Computed values

| crystal | space group | case | functional | remark | result | expt. |
|---|---|---|---|---|---|---|
| tetradymite-type Sb2SeTe2 | - | -1.6% biaxial strain in the (0001) plane | PET-OMat-S+D3(BJ) (machine-learned potential) | - | lowest optical phonon at the zone centre (negative if imaginary) 47.47 cm⁻¹ | - |
| zinc blende gallium(III) antimonide | F-43m, #216 | - | DFT-PBEsol | - | lattice constant a 6.115 Å; density 5.563 g/cm³; mean distance to the nearest neighbour 2.648 Å | a = 6.09 Å (cubic, single crystal), density 5.6137 g/cm³ (single crystal, 298 K) |
| MgFeZn8O10 | P1, #1 | - | PBE+U | - | lattice constant a 3.292 Å; lattice constant b 3.302 Å; lattice constant c 26.48 Å | - |
| Pb3HgSTe3 | P3m1, #156 | - | DFT (LDA) | - | calculated band gap 0.00 eV | - |
| cubic SrVO3 | - | - | DFT (LDA) | - | density of states within about 0.2 eV of the Fermi level 0.313 states/eV per atom; spin polarisation near the Fermi level 4.31 % | - |
| Nb2CuAl | Pmmm | -1% biaxial strain in the (001) plane | LAK | - | density of states within about 0.2 eV of the Fermi level 0.485 states/eV per atom; mean Fermi velocity 4.388 10⁵ m/s | - |
| ScNbSn4 | I422, #97 | -1.5% biaxial strain in the (110) plane | optB88-vdW | - | density of states within about 0.2 eV of the Fermi level 0.733 states/eV per atom | - |
| ordered Ge0.1Si0.9 | I-4m2, #119 | - | vdW-DF-cx | doubtful: it includes the strain energy of another functional's geometry | energy of formation 0.01 eV per atom | - |
| Na2TaNbO6 | P4/m, #83 | +3% biaxial strain in the (001) plane | DFT-PBE | - | strain normal to the (001) plane -0.734 % | - |
| cubic double perovskite barium yttrium ruthenium oxide | - | - | DFT-PBEsol | - | density 6.480 g/cm³; mean distance to the nearest neighbour 2.175 Å; lattice constant a 8.314 Å; mean distance from the Y site to its 6 nearest neighbours 2.206 Å | a = 8.333 Å (295 K, synchrotron X-ray powder diffraction) |
| InScO3 | R3c | at 10 GPa | DFT-PBEsol | - | hole mass (harmonic mean over directions) 1.849 m_e | - |
| AlGa3B4N4Sb4 | P-6m2 | - | PET-OMAD-S+D3(BJ) (machine-learned potential) | - | energy of formation 0.53 eV per atom | - |
| CeNi4Ge | Cmmm, #65 | - | DFT-PBE | - | volume 14.4 Å³ per atom | - |
| BaBiO2Br | I4mm, #107 | -1% uniaxial strain along [110] | PET-OMAD-S (machine-learned potential) | - | energy relative to the unstrained cell 0.659 meV/atom; uniaxial stress, positive in tension -0.990 GPa | - |
| PbCaO2 | Pmma, #51 | - | revPBE | without LO-TO splitting | top optical phonon 274 cm⁻¹ | - |
| Ca3Hg3As2P | P-6 | - | DFT-PBE | - | energy of formation -0.59 eV per atom | - |